First-principles data

compound  space group  case  method  remark  calculated band gap [eV]  observed
cubic ZrRu₂Si  Fm3̄m  -1% uniaxial strain along [001]  vdW-DF-cx  -  0.17  -
monoclinic In₂C₃N₆  C2/m  +1.5% uniaxial strain along [100]  HLE17  -  1.42  -
monoclinic LiLu₂RuO₆  P2₁/c  -  HSE06  -  2.22  -
D022 TaNi₃  -  -3.6% biaxial strain in the (001) plane, other dimensions held  LDA+SOC  -  0.00  -
Ca2Al2Se5  P-3m1  -  r²SCAN+rVV10  -  1.31  -
tetragonal LaTi₂Zn  P4mm  -  LDA  -  0.00  -
orthorhombic Cd₂HgZnSe₄  Amm2  -  PBEsol0  -  1.63  -
tetragonal InGa₃N₄  P4̄m2  +0.75% uniaxial strain along [100]  MN15-L  -  1.12  InGa3N4 (alloy, P63mc): band gap 2.55 eV (film, 105 nm, 295 K, optical transmission)
zinc-blende GaN  F4̄3m  at 4 GPa  HSE06  -  3.20  GaN (cubic, F-43m) at ambient pressure: band gap 3.23 eV (300 K)
rhombohedral MgCdS₂  R3m  +0.75% biaxial strain in the (0001) plane  HSE06  -  2.96  -
AlInSbBi  Pmm2  -0.8% biaxial strain in the (010) plane  PBE0  doubtful: the run may have ended in a false, metastable or unconverged electronic or spin state  0.37  -
L12 PtAu3  Pm-3m  -  HSE12s  -  0.00  -